At the PET-OMat-S (machine-learned potential) level, Ti4PtAl5 (P4/mmm) shows a heat of formation of -0.52 eV per atom. According to GGA-PBEsol, Ni1 Pt1 (No. 59) (uniaxial strain ε = -1% along [001]) has a longest Pt–neighbour distance in the first coordination sphere of 2.726 Å and an average transverse strain of 0.368 %. According to r2SCAN+rVV10, B1 Ga1 Mn1 (No. 65) has a heat of formation of -0.23 eV per atom. According to HSE12s, Gd1 O4 V1 (No. 125) has an average volume per atom of 12.0 Å3/atom. In experiments on Gd1 O4 V1 (I41/amd), the volume is 13.86 Å³/atom (293 K, diffraction).